Computed values

compound & space group & system & functional & remark & heat of formation [eV atom⁻¹] & observed \\
\hline
MoNb$_{4}$Ta$_{4}$ & I4/mmm, #139 & - & PET-OMAD-S (machine-learned potential) & - & -0.05 & - \\
IrHf$_{2}$Si$_{2}$ & P4/mbm, #127 & - & DFT (r2SCAN) & - & -1.05 & - \\
Zn$_{2}$Pd$_{5}$Mg & I4/mmm, #139 & - & DFT (PBEsol) & - & -0.56 & - \\
MgNi3F8 & R-3m & - & rev-vdW-DF2 & - & -2.16 & - \\
ordered Hf$_{0.25}$Zr$_{0.75}$SeH$_{2}$ & R3m, #160 & - & DFT (r2SCAN) & - & -0.91 & - \\
MoTaS$_{3}$Se & Cm, #8 & 2D sheet, 1 layer thick & rVV10 & - & -0.85 & - \\
ZnPt$_{4}$Sc$_{5}$ & P4/mmm, #123 & - & optB88-vdW & doubtful: it includes the strain energy of another functional's geometry & -1.16 & - \\
V3Ni & Pm-3n & - & hybrid DFT (HSE06) & - & -0.13 & - \\
PtSn$_{2}$NbS$_{8}$ & P2/m, #10 & - & r²SCAN+D3(BJ)+SOC & - & -0.66 & - \\
In4HgTe3 & P2/c & - & DFT (PBEsol) & - & -0.22 & - \\
Pd$_{3}$Fe & I4/mmm, #139 & - & BLYP & doubtful: it includes the strain energy of another functional's geometry & -0.08 & Pd3Fe (Pm-3m): formation enthalpy = -63.99 kJ/mol (high-temperature direct synthesis calorimetry) \\
FeAl$_{3}$La$_{4}$C$_{4}$N$_{4}$ & I$\bar{4}$2m, #121 & - & hybrid DFT (HSE06) & doubtful: it includes the strain energy of another functional's geometry & -0.47 & - \\
In$_{3}$Y$_{6}$O$_{2}$ & I4/mmm, #139 & - & DFT (r2SCAN) & - & -1.51 & - \\
BiPdAs & P2$_{1}$3, #198 & - & DFT (PBEsol) & - & -0.26 & - \\
SnV & P6/mmm, #191 & - & DFT (r2SCAN) & - & -0.07 & - \\
BiMoO$_{4}$ & Pnc2, #30 & - & DFT (r2SCAN) & - & -1.74 & - \\